DFT results

Sn₄Si₇C in No. 6 (biaxially strained by -1% in the (010) plane) was studied in PET-OMAD-S (machine-learned potential), where its volume equals 22 Å³/atom. AuCuBi₂O₂Se₂ in No. 115 was studied in DFT (PBEsol), where its volume equals 18 Å³/atom. Cd3Zn5Se4Te4 in R3m was studied in Stillinger-Weber (force field), where its volume equals 27 Å³/atom. D019 V₃Sn in No. 194 was studied in r2SCAN meta-GGA, where its volume equals 15 Å³/atom. As measured, it has a volume of 15.99 Å³/atom (diffraction). Within SG4, NaF₅ in No. 141 (at a pressure of 5 GPa) is found to have a volume of 12 Å³/atom. Fe₈Co₄SiGe₃ in No. 215 was studied in SevenNet-l3i5 (machine-learned potential), where its volume equals 12 Å³/atom. Within r2SCAN meta-GGA, Mo₂Nb₂CN in No. 156 is found to have a volume of 13 Å³/atom. Within PET-OMAD-S (machine-learned potential), HfTa4W5 in P4/mmm is found to have a volume of 17 Å³/atom. Within DFT-LDA, NiGe in C2/m is found to have a volume of 13 Å³/atom. Experimentally, NiGe (Pnma) has a volume of 13.40 Å³/atom (diffraction). Within AM05, Ni2B in I4/mcm (+1% uniaxial strain along [001]) is found to have a volume of 8 Å³/atom. As measured, unstrained Ni2B (I4/mcm) has a volume of 8.82 Å³/atom (diffraction). C₄N₅S₃ in No. 2 (uniaxial strain ε = -1% along [010]) was studied in r²SCAN+D3(BJ), where its volume equals 13 Å³/atom. As measured, unstrained C4N5S3 (P-1) has a volume of 14.26 Å³/atom (293 K, diffraction). C₂₆H₁₂Cl₄GaTe₁₄ in No. 11 was studied in rVV10, where its volume equals 19 Å³/atom. Within MACE-MPA-0 (machine-learned potential), monoclinic InNbO₄ (uniaxial strain ε = -1.6% along [100]) is found to have a volume of 13 Å³/atom. Measurements on unstrained InNbO4 (P2/c) find a volume of 11.96 Å³/atom (diffraction). Within PET-OMAD-S+D3(BJ) (machine-learned potential), In₂Al₄As₃Sb₃ in No. 156 is found to have a volume of 27 Å³/atom. Within r2SCAN meta-GGA, Ti₃NbC₂N₂ in No. 160 (uniaxial strain ε = -1.5% along [112̄0]) is found to have a volume of 10 Å³/atom. ZrSnS4 in P-4m2 was studied in r2SCAN meta-GGA, where its volume equals 24 Å³/atom.